{"formula": "K3NaCrCl6", "sg": "R-3m", "case": "at 2 GPa", "xc": "DFT-r2SCAN", "unit cell dimension a [Å]": 12.32, "c [Å]": 6.559, "crystallographic density Dx [g cm⁻³]": 2.340, "mean NN distance [Å]": 2.660, "smallest first-neighbour distance of chlorine [Å]": 2.507, "largest Cl–ligand distance in the first coordination shell [Å]": 2.507}
{"formula": "HfSSe", "case": "nanosheet, -1% biaxial strain in its plane", "xc": "HSE06@PBE", "theoretical Eg^dir [eV]": 2.529}
{"formula": "CdZnNI", "sg": "R3m", "xc": "DFT-PBE", "crystallographic density Dx [g cm⁻³]": 6.695, "mean NN distance [Å]": 2.472, "unit cell dimension a [Å]": 3.611, "c [Å]": 21.00, "avg. NN distance at the Cd site (3 neighbors) [Å]": 2.547}
{"formula": "Co2RuSi6", "sg": "P-3m1", "xc": "SevenNet-0 (machine-learned potential)", "min. optical phonon freq. at Γ (imag. as negative) [cm-1]": 73.42}
{"formula": "Ca3PVO7", "sg": "I4mm", "xc": "DFT-PBE", "net magnetic moment μ [μ_B/atom]": 0.13}
{"formula": "SnGe2N4", "sg": "P21/m", "case": "-1% biaxial strain in the (100) plane", "xc": "DFT-r2SCAN", "theoretical Eg^dir [eV]": 1.652}
{"formula": "Hf2WMoN4", "sg": "C2/m", "xc": "PET-OMat-S (machine-learned potential)", "atomic volume [Å³ per atom]": 11.0}
{"formula": "HfW2TiO8", "sg": "Pm", "case": "-3% uniaxial strain along [010], other dimensions held", "xc": "PET-OMat-S (machine-learned potential)", "remark": "doubtful: it relaxed to a cell whose proportions differ from the given one's by over 8%", "ΔE vs. the undeformed cell [meV/atom]": 13.63, "uniaxial stress (+ tensile, − compressive) [GPa]": -12.22}
{"formula": "CdMn2ZnSe4", "sg": "Pm", "xc": "AM05+U", "largest local magnetic moment (spin contribution) [μB]": 4.506}
{"formula": "Ba2PCl", "sg": "R-3m", "xc": "revPBE+D3(BJ)", "theoretical Eg^dir [eV]": 1.264}
{"formula": "CoNiAl2", "sg": "P2/m", "case": "+1.5% biaxial strain in the (010) plane", "xc": "DFT-PBE", "atomic volume [Å³ per atom]": 12.7}
{"formula": "ZrTiCrN3", "sg": "P3m1", "xc": "DFT-PBEsol", "remark": "not the ground state", "atomic volume [Å³ per atom]": 9.8}
{"formula": "Y2CoGe2O8", "sg": "P1", "xc": "PBE+U", "net magnetic moment μ [μ_B/atom]": 0.00}
{"formula": "Pb2ZrHfO6", "sg": "P4mm", "xc": "DFT-PBEsol", "ΔHf [eV per atom]": -2.61}
{"formula": "SnGeO2", "sg": "P4/nmm", "case": "+2% uniaxial strain along [110]", "xc": "rev-vdW-DF2", "remark": "without LO-TO splitting", "highest optical phonon frequency at Γ [cm-1]": 513}
{"formula": "Zn4SSeTe2", "sg": "Pm", "xc": "DFT-PBE", "ΔHf [eV per atom]": -0.56}
{"formula": "B1 lithium hydride", "case": "-1% biaxial strain in the (111) plane", "xc": "DFT-PBEsol", "min. optical phonon freq. at Γ (imag. as negative) [cm-1]": 648.8, "average electronic part of the relative permittivity": 4.758, "measured": "unstrained LiH (NaCl type, Fm-3m): electronic permittivity 3.6 (infrared reflectivity oscillator fit)"}
{"formula": "Hf2Ti3SiCN3", "sg": "Imm2", "xc": "DFT-PBE", "atomic volume [Å³ per atom]": 12.9}
{"formula": "WSeTe", "sg": "P63mc", "case": "-1% uniaxial strain along [11-20]", "xc": "PBE+D3(BJ)", "min. optical phonon freq. at Γ (imag. as negative) [cm-1]": 27.59}
{"formula": "CdSnO2", "case": "nanosheet", "xc": "PBE+D3", "remark": "doubtful", "electron affinity [eV]": 2.00}
{"formula": "Ga2CS", "sg": "R3m", "case": "+1% uniaxial strain along [0001]", "xc": "HSE06@PBE", "theoretical Eg^dir [eV]": 2.026}
{"formula": "Sr2HfSnO6", "sg": "P4/mmm", "xc": "SevenNet-0+D3(BJ) (machine-learned potential)", "atomic volume [Å³ per atom]": 13.8}
{"formula": "sodium metaniobate", "sg": "R3m", "case": "+0.8% uniaxial strain along [0001]", "xc": "DFT-PBEsol", "remark": "doubtful", "hole conductivity effective mass (directional harmonic mean) [m₀]": 1.626}
{"formula": "NaTiNCl", "sg": "R3m", "xc": "PET-OMat-S (machine-learned potential)", "atomic volume [Å³ per atom]": 15.2}
{"formula": "In2SbBi", "sg": "P4mm", "case": "-2.4% biaxial strain in the (110) plane", "xc": "PBE+D3(BJ)", "average in-plane stress (tensile positive) [GPa]": -1.451}
{"formula": "wurtzite SiGe", "sg": "P63mc", "xc": "WC", "E − E(R-3m) [meV/atom]": 17.35}
{"formula": "Ge2SSe", "case": "nanosheet, +2.4% biaxial strain in its plane", "xc": "DFT-PBE", "ionization potential (IP) [eV]": 4.99}
{"formula": "Mg6CoNi2", "sg": "P2", "case": "+2% biaxial strain in the (001) plane", "xc": "MACE-MPA-0 (machine-learned potential)", "atomic volume [Å³ per atom]": 17.7}
{"formula": "yttrium orthoniobate", "sg": "P2/c", "case": "-1.5% biaxial strain in the (010) plane", "xc": "DFT-PBE", "theoretical band gap Eg [eV]": 3.42, "measured": "unstrained YNbO4 (C2/c): band gap 4.4 eV (transmittance)"}
{"formula": "Cd4SSeTe2", "sg": "Pm", "xc": "PET-MAD-S 1.6 (machine-learned potential)", "ΔHf [eV per atom]": -0.65}
{"formula": "Fe6AgGe4", "sg": "R-3m", "xc": "DFT-PBE", "unit cell dimension a [Å]": 5.067, "c [Å]": 19.82}
{"formula": "Ga4Sb3As", "sg": "P-43m", "xc": "DFT-PBE", "remark": "doubtful", "density of states within about 0.2 eV of the Fermi energy [states/eV per atom]": 0.025}